Calculated properties

- BiI (P21/m, No. 11): PET-MAD, harmonic (on a structure that the potential relaxed and DFT didn't) minimum optical mode frequency at Γ from a machine-learning force field (MLFF, imaginary modes negative) 9 cm⁻¹, ω_max(Γ) (MLIP, no LO-TO splitting) 133 cm⁻¹, lowest cell-doubling zone-boundary phonon frequency (MLIP, imaginary modes shown as negative) 6 cm⁻¹, most negative phonon frequency (MLIP, 0 if no imaginary modes) 0 cm⁻¹, phonon ω_max (MLIP) 136 cm⁻¹, first moment of the normalised phonon DOS from a machine-learned potential 69 cm⁻¹; vs experimental value: BiI (C2/m): highest zone-centre phonon 115 cm⁻¹ (polarised Raman at room temperature)
- Ti5Nb4Ga (R-3m, No. 166): PBE ΔH_f -0.04 eV/atom
- (N2S3)(AsF6)2 (P1, No. 1): r2SCAN+D4 mean atomic volume 14.3 Å^3/atom
- CaCu3O4 (Pm-3n, No. 223): r2SCAN largest atomic magnetic moment 0.51 μB, J_s 0.00 T, energy of the lowest non-ferromagnetic order relative to the ferromagnetic state -45.6 meV per magnetic atom
- MnS (Pm-3m, No. 221): r2SCAN ΔH_f -0.54 eV/atom; vs experimental value: MnS (amorphous): formation enthalpy -51.1 kcal/mol, or -1.11 eV/atom (298 K, precipitated, pink)
- RbCu4Se3 (P4/mmm, No. 123): r2SCAN incompressibility 45 GPa
- YGaF6 (Fm-3m, No. 225): r2SCAN0 ΔH_f -3.78 eV/atom
- Ba2AgWO6 (I4/m, No. 87): r2SCAN crystallographic density D_x 7.55 g cm⁻³, E_compound − E_competing phases 42 meV atom⁻¹, E_coh 5.55 eV/atom